Calculated properties

Calculations on the lithium aluminum hydride Li2AlH5 (space group #63) with r2SCAN shifted to the HSE06 gap yield an energy at which direct absorption first reaches 1 per micrometre of 4.78 eV, a calculated optical absorption onset relative to Eg of 0.72 eV, an energy at which direct absorption first reaches 10 per micrometre of 5.71 eV, an α_direct at λ = 589 nm of 0.00 per μm and an ideal solar cell efficiency for a 0.5 μm thick absorber with direct absorption only of 0.0 %. Calculations on Na2S2O5 (space group #14) with r²SCAN yield a V/N of 15 Å3/atom. In experiments on it, the volume is 14.71 Å³/atom (153 K, diffraction).